Computed values

r²SCAN+rVV10 gives yellow-phase CsSnI3 (Pnma) a volume of 43.4 Å3/atom. Measurements on CsSnI3 (Pnma) find a volume of 43.59 Å³/atom (300 K, diffraction).